First-principles data

## orthorhombic CaGaLaPt [Amm2, #38]
r2SCAN meta-GGA results
cell volume per atom: 26 A^3/atom

## orthorhombic Al3Nb2Ti3 [Immm, #71]
r2SCAN meta-GGA results
cell volume per atom: 17 A^3/atom

## trigonal CdLiPd [P3m1, #156]
r2SCAN meta-GGA results
cell volume per atom: 16 A^3/atom

## orthorhombic BeCsSe3V [Cmcm, #63]
r²SCAN+rVV10 results
cell volume per atom: 25 A^3/atom

## Heusler InNi2Zr [Fm-3m, #225]
r2SCAN meta-GGA results
cell volume per atom: 15 A^3/atom

## Rb3Mn2Cl9 [C2/c]
r²SCAN+U+rVV10 results
cell volume per atom: 26 A^3/atom

## quadruple perovskite Cu3Mn4O12Th
r²SCAN+U results
cell volume per atom: 10 A^3/atom
expt.: volume 9.96 Å³/atom (diffraction)

## hexagonal MgScZn [P63/mmc, #194]
r2SCAN meta-GGA results
cell volume per atom: 19 A^3/atom

## orthorhombic AlInMgSc [Pmmm, #47]
r2SCAN meta-GGA results
cell volume per atom: 20 A^3/atom

## LaPtAl [P-62m]
r2SCAN meta-GGA results
cell volume per atom: 22 A^3/atom

## hexagonal NiYZn [P-62m, #189]
r2SCAN meta-GGA results
cell volume per atom: 18 A^3/atom

## Tl3CuAu2Cl9 [P-3m1]
r²SCAN+rVV10 results
cell volume per atom: 24 A^3/atom